Within rev-vdW-DF2, Ge2S2SeTe (#6) (under biaxial strain of +0.5% in the (100) plane) is found to have a volume of 23.0 Å³ per atom. Within MACE-MPA-0 (machine-learned potential), Pt2SiSn (Fdd2) (on the lattice of Pt2GeSn) is found to have a shear modulus (Hill average) of 29.92 GPa, a Young's modulus (Hill average) of 81.32 GPa, a Poisson's ratio (Hill average) of 0.359, a longitudinal speed of sound in a polycrystal of 3.403 km/s, a transverse speed of sound in a polycrystal of 1.596 km/s and an elastic Debye temperature of 200.5 K. Within PET-OMat-S (machine-learned potential), Ir2Tl5 (C2/c) is found to have a volume of 24.6 Å³ per atom. Within PBEsol, V4Fe2NiPtSn4 (I-4) is found to have a formation energy of -0.18 eV per atom. beta-RbCuC2 was studied in HSE06+BSE, where its binding energy of the lowest direct exciton equals 1.085 eV, its energy of the lowest bright exciton equals 2.371 eV and its onset of strong absorption (10 per μm) equals 2.192 eV. Mo3VSe8 (Pmm2) was studied in r²SCAN, where its density of states within about 0.4 eV of the Fermi level equals 0.326 states/eV per atom. Ti2CrCoPt2Al2 (#47) (-0.75% [100] uniaxial strain) was studied in PBEsol, where its magnetic moment equals 0.08 μB per atom. Within PBEsol, Na2CeN2 (#164) is found to have a hole mass (harmonic mean over directions) of 1.363 m_e. Within WC, MnFe2MgN (P4/mmm) (-1% biaxial strain in the (001) plane) is found to have a density of states within about 0.2 eV of the Fermi level of 0.846 states/eV per atom, a spin polarisation near the Fermi level of -11.06 % and a largest spin moment on one atom of 1.429 μB. Ti3Mo2C2N3 (R3m) was studied in PET-OMat-S (machine-learned potential), where its bulk modulus equals 270 GPa. Within PBEsol, HfNb3N2 (#99) (fixed HfW3N2 cell) is found to have a calculated band gap of 0.00 eV. C3H3BrO2 (#36) (3 GPa) was studied in HSE06+D3, where its longest distance from H to its first shell of neighbours equals 1.097 Å and its change in volume equals -14.30 %. Within HSE06, Al4S4SeTe (#12) (fixed Ga4S4SeTe cell) is found to have a calculated band gap of 0.00 eV. Within LDA, AlIn2Se3 (#1) is found to have a calculated band gap of 0.78 eV. Within PET-OMat-S (machine-learned potential), LaSiBi2 (#123) (fixed LaGeBi2 cell) is found to have a shear modulus (Hill average) of 14.28 GPa, a Young's modulus (Hill average) of 39.09 GPa, an elastic constant C11 of 67.36 GPa, an elastic constant C12 of 57.51 GPa, an elastic constant C13 of 37.47 GPa and an elastic constant C33 of 57.25 GPa. Within r2SCAN+D3(BJ), C10H22 (P-1) (at 1.5 GPa) is found to have a volume of 6.6 Å³ per atom. As measured, C10H22 (P-1) at ambient pressure has a volume of 7.93 Å³/atom (150 K, diffraction). Within MS-PBEl, SrNbPS2 (P4/mmm) is found to have a formation energy of -0.97 eV per atom. RbRuO3 (#166) was studied in PBEsol, where its density of states within about 0.2 eV of the Fermi level equals 0.474 states/eV per atom. Within SCAN, InB3N3P (Amm2) is found to have a calculated band gap of 0.00 eV. Ir2NiSi2 (#156) was studied in GAM, where its formation energy equals -0.12 eV per atom. chalcopyrite CuBSe2 (under biaxial strain of -3% in the (001) plane) was studied in GLLB-SC, where its calculated smallest direct gap equals 2.985 eV. Within r²SCAN, Sr2MgPBi (#123) is found to have a density of 4.451 g/cm³, a mean distance to the nearest neighbour of 2.888 Å, a lattice constant a of 5.827 Å, a lattice constant c of 4.829 Å and a mean distance from the Mg site to its 2 nearest neighbours of 2.415 Å. Within r2SCAN+D3(BJ), PdO2F5 (#1) is found to have a longest distance from F to its first shell of neighbours of 2.118 Å. Within PBEsol+DMFT, CuCr5Se8 (#216) is found to have a largest lasting moment of a d shell in the paramagnet of 3.826 μB and a largest instantaneous moment of a d shell of 3.997 μB.